{"formula": "fluorite-type CoSi2", "sg": "Fm-3m", "case": "+1.6% biaxial strain in the (001) plane, other dimensions held", "xc": "DFT (PBE)", "density of states within about 0.2 eV of the Fermi level [states/eV per atom]": 0.353, "mean Fermi velocity [10⁵ m/s]": 7.287}
{"formula": "ordered W0.5Mo0.5N", "sg": "P3m1", "case": "(10-10) plane strained biaxially by +1%", "xc": "DFT (PBE)", "density of states within about 0.2 eV of the Fermi level [states/eV per atom]": 0.693, "energy relative to the unstrained cell [meV/atom]": 3.379, "mean in-plane stress, positive in tension [GPa]": 4.664}
{"formula": "Ti2MoN3", "sg": "Immm", "case": "P = 8 GPa", "xc": "DFT (PBEsol)", "density of states within about 0.2 eV of the Fermi level [states/eV per atom]": 0.441}
{"formula": "MnCrGe2", "sg": "Fm-3m", "xc": "DFT (LDA)", "density of states within about 0.2 eV of the Fermi level [states/eV per atom]": 0.842, "mean Fermi velocity [10⁵ m/s]": 3.013, "spin polarisation near the Fermi level [%]": -22.42, "elastic constant C11 [GPa]": 260.5, "elastic constant C12 [GPa]": 155.8, "elastic constant C44 [GPa]": 23.39}
{"formula": "LaPt3Ga2", "sg": "P6/mmm", "case": "+3% equibiaxial strain in (0001), other strain components zero", "xc": "r²SCAN+rVV10", "density of states within about 0.2 eV of the Fermi level [states/eV per atom]": 0.367, "energy relative to the unstrained cell [meV/atom]": 33.82, "mean in-plane stress, positive in tension [GPa]": 9.255}
{"formula": "BiTaTe4", "sg": "P-6m2", "xc": "DFT (LDA)", "density of states within about 0.2 eV of the Fermi level [states/eV per atom]": 0.856}
{"formula": "KLaCo2O6", "sg": "P4/mmm", "xc": "DFT (PBEsol)", "density of states within about 0.2 eV of the Fermi level [states/eV per atom]": 0.667, "spin polarisation near the Fermi level [%]": -72.83, "largest spin moment on one atom [μB]": 1.720}
{"formula": "IrCo2Ni", "sg": "P4/mmm", "case": "P = 4 GPa", "xc": "DFT (PBE)", "density of states within about 0.2 eV of the Fermi level [states/eV per atom]": 1.517, "mean Fermi velocity [10⁵ m/s]": 2.587, "spin polarisation near the Fermi level [%]": -33.80, "largest spin moment on one atom [μB]": 1.501}
{"formula": "NiAs-type SnCu", "sg": "P63/mmc", "xc": "DFT (PBE)", "density of states within about 0.2 eV of the Fermi level [states/eV per atom]": 0.343, "mean Fermi velocity [10⁵ m/s]": 11.45}
{"formula": "MnFe2", "sg": "P-3m1", "case": "-0.75% biaxial strain in the (0001) plane", "xc": "DFT (LDA)", "density of states within about 0.2 eV of the Fermi level [states/eV per atom]": 1.475, "mean Fermi velocity [10⁵ m/s]": 2.508, "spin polarisation near the Fermi level [%]": 42.72, "largest spin moment on one atom [μB]": 1.939}
{"formula": "NbV2Si6", "sg": "C222", "case": "P = 2 GPa", "xc": "DFT (LDA)", "density of states within about 0.2 eV of the Fermi level [states/eV per atom]": 0.489}
{"formula": "ordered CuSn0.5Ge0.5O2", "sg": "Cm", "xc": "DFT (LDA)", "remark": "doubtful: it relaxed to a cell whose proportions differ from the given one's by over 8%", "density of states within about 0.2 eV of the Fermi level [states/eV per atom]": 0.386}
{"formula": "beta′-AuZn", "xc": "DFT (PBE)", "density of states within about 0.2 eV of the Fermi level [states/eV per atom]": 0.245, "mean Fermi velocity [10⁵ m/s]": 14.52, "shear modulus (Hill average) [GPa]": 18.24, "Young's modulus (Hill average) [GPa]": 52.01, "elastic constant C11 [GPa]": 121.2, "elastic constant C12 [GPa]": 114.5, "experiment": "C11 147.4 GPa (single crystal, experiment), C12 126.3 GPa (single crystal, ultrasonic pulse echo)"}
{"formula": "AlGeSiO6", "sg": "P2", "xc": "DFT (LDA)", "density of states within about 0.2 eV of the Fermi level [states/eV per atom]": 0.754}
{"formula": "PbSiC2", "sg": "Pmm2", "xc": "rev-vdW-DF2", "density of states within about 0.2 eV of the Fermi level [states/eV per atom]": 0.306, "mean Fermi velocity [10⁵ m/s]": 7.938}
{"formula": "gamma′-Pt3Al", "xc": "DFT (PBE)", "density of states within about 0.2 eV of the Fermi level [states/eV per atom]": 0.700, "mean Fermi velocity [10⁵ m/s]": 3.747, "shear modulus (Hill average) [GPa]": 93.07, "Young's modulus (Hill average) [GPa]": 245.5, "elastic constant C11 [GPa]": 318.9, "elastic constant C12 [GPa]": 179.1}
{"formula": "WSeTe", "case": "two-dimensional crystal, +1.5% uniaxial strain along the shortest lattice vector", "xc": "vdW-DF2", "density of states within about 0.2 eV of the Fermi level [states/eV per atom]": 0.211, "energy relative to the unstrained cell [meV/atom]": 1.279, "uniaxial stress, positive in tension [N/m]": 0.816}
{"formula": "NbS2 (niobium disulphide)", "case": "two-dimensional crystal, constrained to the MoS2 lattice", "xc": "rev-vdW-DF2", "density of states within about 0.2 eV of the Fermi level [states/eV per atom]": 0.816}
{"formula": "MnFeNi2", "sg": "Pmmm", "xc": "DFT (PBE)", "density of states within about 0.2 eV of the Fermi level [states/eV per atom]": 0.860, "spin polarisation near the Fermi level [%]": -49.68, "largest spin moment on one atom [μB]": 3.332}
{"formula": "IrNi3Si4", "sg": "R3", "xc": "r²SCAN+rVV10", "density of states within about 0.2 eV of the Fermi level [states/eV per atom]": 0.240}
{"formula": "ordered Cd0.5Hg0.5S0.5Te0.5", "sg": "P4/mmm", "case": "constrained to the PbHgSTe lattice", "xc": "DFT (PBE)", "remark": "doubtful", "density of states within about 0.2 eV of the Fermi level [states/eV per atom]": 0.254, "mean Fermi velocity [10⁵ m/s]": 7.886}
{"formula": "AuAg7InSn", "sg": "Pm", "xc": "DFT (PBEsol)", "density of states within about 0.2 eV of the Fermi level [states/eV per atom]": 0.308}
{"formula": "Mo2Co", "sg": "Fm-3m", "case": "P = 5 GPa", "xc": "DFT (LDA)", "density of states within about 0.2 eV of the Fermi level [states/eV per atom]": 1.329, "mean Fermi velocity [10⁵ m/s]": 3.313}
{"formula": "ScVMo2", "sg": "P2/m", "xc": "DFT (r2SCAN)", "density of states within about 0.2 eV of the Fermi level [states/eV per atom]": 0.920, "mean Fermi velocity [10⁵ m/s]": 3.997}
{"formula": "NiFe", "sg": "C2/m", "xc": "DFT (PBE)", "density of states within about 0.2 eV of the Fermi level [states/eV per atom]": 0.869, "mean Fermi velocity [10⁵ m/s]": 3.031, "spin polarisation near the Fermi level [%]": -62.66, "largest spin moment on one atom [μB]": 2.628, "experiment": "Fe0.5Ni0.5 (alloy, Fm-3m): ordered moment 2.54 μB (single crystal, for Fe, 300 K, disordered, neutron scattering)"}
{"formula": "CeCuZn", "sg": "Imm2", "xc": "SCAN", "density of states within about 0.2 eV of the Fermi level [states/eV per atom]": 1.703, "spin polarisation near the Fermi level [%]": 53.73, "largest spin moment on one atom [μB]": 0.493}
{"formula": "AlNi", "sg": "R-3m", "case": "(0001) plane strained biaxially by +1.5%", "xc": "DFT (PBEsol)", "density of states within about 0.2 eV of the Fermi level [states/eV per atom]": 0.382, "mean Fermi velocity [10⁵ m/s]": 6.600, "energy relative to the unstrained cell [meV/atom]": 4.589, "mean in-plane stress, positive in tension [GPa]": 4.078}
{"formula": "AgPO2", "sg": "P4mm", "xc": "PBE+D3(BJ)", "density of states within about 0.2 eV of the Fermi level [states/eV per atom]": 0.115}
{"formula": "Pt2MnGa", "sg": "Fm-3m", "case": "on the lattice of Ni2MnGa", "xc": "DFT (PBEsol)", "density of states within about 0.2 eV of the Fermi level [states/eV per atom]": 0.581, "mean Fermi velocity [10⁵ m/s]": 4.776, "spin polarisation near the Fermi level [%]": -34.49, "largest spin moment on one atom [μB]": 3.197}
{"formula": "MnFeNi6", "sg": "P4/mmm", "case": "(110) plane strained biaxially by +1.2%", "xc": "DFT (PBE)", "density of states within about 0.2 eV of the Fermi level [states/eV per atom]": 0.718, "spin polarisation near the Fermi level [%]": -42.18, "largest spin moment on one atom [μB]": 3.315, "energy relative to the unstrained cell [meV/atom]": 3.451, "mean in-plane stress, positive in tension [GPa]": 4.537}
{"formula": "rock-salt CdTe", "sg": "Fm-3m", "xc": "DFT (PBEsol)", "density of states within about 0.2 eV of the Fermi level [states/eV per atom]": 0.442, "mean Fermi velocity [10⁵ m/s]": 5.690}
{"formula": "HfZr2N3", "sg": "I4/mmm", "xc": "DFT (PBEsol)", "density of states within about 0.2 eV of the Fermi level [states/eV per atom]": 0.307}